Calculated properties

Q: What does r2SCAN give for V24CdSr11O72 (space group Pm)?
A: The volume is 12.4 Å³/atom.

Task: estimate the HSE06 result for CdAg2GeS4 (space group Pc).
Answer: volume 23.4 Å³/atom

Task: estimate the r2SCAN result for Ni2Si3 (space group Pnma).
Answer: volume 12.9 Å³/atom

Task: estimate the r2SCAN result for CuPr2S (space group Pnma) (NM calculation).
Answer: volume 24.9 Å³/atom

Q: What does r2SCAN+D4 give for Al2S3 (space group R-3m)?
A: The volume is 18.4 Å³/atom.

Q: What does r2SCAN give for Al3Ag2Ca (space group P6/mmm)?
A: The volume is 19.2 Å³/atom.

Q: What does r2SCAN give for ordered In0.5Al0.5Bi (space group I-42d)?
A: The volume is 35.2 Å³/atom.

Q: What does r2SCAN give for Pt17La27Ge (space group P1)?
A: The volume is 28.1 Å³/atom.

Task: estimate the r2SCAN0 result for Sr8Ba7KO16 (space group C2/m).
Answer: volume 18.8 Å³/atom

Q: What does r2SCAN give for AlZr2Ge (space group P21/m)?
A: The volume is 19.2 Å³/atom.

Task: estimate the r2SCAN+rVV10 result for In3Pt2 (space group P-3m1).
Answer: volume 19.9 Å³/atom

Q: What does r2SCAN give for Au5Pd6Nb (space group Cmmm)?
A: The volume is 16.1 Å³/atom.

Q: What does r2SCAN give for Al3PtLa (space group I4mm)?
A: The volume is 20.4 Å³/atom.

Q: What does r2SCAN give for Na2TeO4 (space group Pbcn)?
A: The volume is 13.0 Å³/atom.
When Na2TeO4 (Pbcn) is measured, the volume is 13.22 Å³/atom (diffraction).

Task: estimate the r2SCAN result for Ru2Be2Al (space group P4/mbm).
Answer: volume 10.9 Å³/atom

Task: estimate the r2SCAN result for IrFe3Hf2 (space group P63/mmc).
Answer: volume 14.8 Å³/atom